At the HSE06 level, ZrNiCuZn in F-43m shows a density of states within about 0.2 eV of the Fermi energy of 0.666 states/eV per atom and a Fermi velocity averaged over the Fermi surface of 4.124 10⁵ m/s.

At the r2SCAN level, YTeF in P63mc (on the lattice of YSeF) (remark: without LO-TO splitting) shows a top zone-centre optical mode of 323 cm⁻¹.

According to r2SCAN, rock-salt TiN in Fm-3m has an average volume per atom of 9.5 Å^3/atom. Experimentally, it has a volume of 9.49 Å³/atom (diffraction).

According to PET-OMat-S (machine-learned potential), Ga3AlN3Sb in Cm (+2.4% biaxial strain in the (001) plane, other dimensions held) has a strain energy E_s of 13.60 meV atom⁻¹ and an average of the two in-plane principal stresses (tension taken as positive) of 5.721 GPa.

According to HSE12s, rhombohedral LiNbO6Sc2 in R3 has a theoretical direct band gap of 5.804 eV.

At the PBEsol level, tetragonal Pt2SiTi3 in P4/mmm (remark: without LO-TO splitting) shows a top zone-centre optical mode of 362 cm⁻¹.

According to HISS+SOC, Rb3RhH6 in Fm-3m (-2.4% uniaxial strain along [110], other dimensions held) has a theoretical direct band gap of 5.181 eV.

According to r2SCAN0, trigonal AuLaSb2Zn in P3m1 has a theoretical band-gap energy of 1.01 eV.

At the M08-SO level, K2Li2ThO4 in C2/m (-2.25% biaxial strain in the (001) plane, other dimensions held) shows a theoretical direct band gap of 6.840 eV.

According to PBEsol, Ti2PtIrCu2Al2 in P-4m2 has a compression modulus of 187 GPa.

At the HISS level, cubic Al4TiY in F-43m shows a theoretical band-gap energy of 0.00 eV.

At the r2SCAN level, ScZr3N in Pm-3m shows a wavenumber of the lowest-lying optical phonon at the Brillouin zone centre (negative if imaginary) of 131.2 cm⁻¹.

According to PET-OMAD-S (machine-learned potential), chalcopyrite cadmium silicon arsenide has a compression modulus of 65 GPa.

According to LDA, tetragonal GaMnSn in I4mm (+0.5% biaxial strain in the (001) plane) has a magnetic moment of 0.00 μB/atom.

According to PBEsol, Rb4BeAs2 in R-3m has a CBM effective mass of 0.25 m₀.

At the PBEsol0 level, tetragonal Na2NbO4Tl in I-42m (-3% biaxial strain in the (001) plane, other dimensions held) shows a theoretical direct band gap of 5.300 eV.

According to HSE06, cubic Ir2Nd in Fd-3m has a magnetic moment of 1.05 μB/atom. When it is measured, the saturation moment per atom is 0.49 μB (cubic Laves).

At the HSE06+D3(BJ) level, monoclinic HfPt2S2Se4 in C2/m shows a CBM effective mass of 0.62 m₀.

According to HSE06, half-Heusler PtSnZr has an average volume per atom of 21.4 Å^3/atom.

According to LDA, monoclinic STe2Zr in P21/m (remark: doubtful: it includes the strain energy of another functional's geometry) has a ΔE_f of -0.92 eV per atom.

At the PET-OMat-S (machine-learned potential) level, Y3Ru2Zn in P4/mmm shows a wavenumber of the lowest-lying optical phonon at the Brillouin zone centre (negative if imaginary) of 62.78 cm⁻¹.

According to PBEsol, In2SbP in Cm has an isotropic shear modulus μ (Hill approximation) of 24.07 GPa, a Young's modulus (Voigt–Reuss–Hill average) of 62.50 GPa, a maximum zone-centre phonon frequency ω_max of the modelled cell of 296.8 cm⁻¹, an E_mix (ref. InSb and InP, both P63mc) of 48.81 meV atom⁻¹, a Poisson's ratio from the Hill-averaged bulk and shear moduli of 0.298 and a H_V (empirical estimate) of 3.635 GPa.

According to SevenNet-l3i5 (machine-learned potential), monoclinic HgPb2Se6Sn3 in Cm has a ΔE_f of -0.42 eV per atom.

At the PBEsol level, trigonal AsGa3NP in P3m1 (at 10 GPa) (remark: doubtful) shows a phonon-limited basal-plane resistivity at room temperature of 58.84 uOhm cm, a ρ_c (phonon-limited, 300 K) of 116.7 uOhm cm, a dimensionless electron–phonon coupling λ_el-ph of 0.197 and an electron mean free path at room temperature of 13.60 nm.

According to PBEsol+DMFT, cubic Pt3Rh in Pm-3m has a maximum dynamically screened moment of a d shell in the paramagnetic state of 0.255 μ_B, a maximum instantaneous local moment of a d shell of 1.298 μ_B and a mass enhancement m*/m of 1.102.

At the SG4 level, hexagonal Mg3N2 (magnesium nitride) in P63/mmc shows a wavenumber of the lowest-lying optical phonon at the Brillouin zone centre (negative if imaginary) of 137.1 cm⁻¹.

According to PBEsol, orthorhombic AsGa5PSb3 in Imm2 has an isotropic shear modulus μ (Hill approximation) of 35.08 GPa, a Young's modulus (Voigt–Reuss–Hill average) of 87.89 GPa, a Poisson's ratio from the Hill-averaged bulk and shear moduli of 0.253, a H_V (empirical estimate) of 5.297 GPa, a polycrystalline longitudinal sound velocity of 4.456 km/s and a shear sound speed (polycrystalline) of 2.563 km/s.

At the r2SCAN+D3(BJ) level, tetragonal FNS in P-421c (at 2 GPa) (remark: without LO-TO splitting) shows a top zone-centre optical mode of 1168 cm⁻¹.

According to r2SCAN, Mg2Zn3Se3TeS in Cm has an average volume per atom of 24.5 Å^3/atom.

At the HSE06 level, cubic PdGe (palladium monogermanide) in P213 (remark: without LO-TO splitting) shows a top zone-centre optical mode of 172 cm⁻¹.

At the r2SCAN level, monoclinic Mn2Pb2S3Te in Pm (remark: not the ground state; without LO-TO splitting) shows a top zone-centre optical mode of 316 cm⁻¹.

According to PBEsol, rhombohedral AgBa2P in R-3m has a wavenumber of the lowest-lying optical phonon at the Brillouin zone centre (negative if imaginary) of 57.54 cm⁻¹.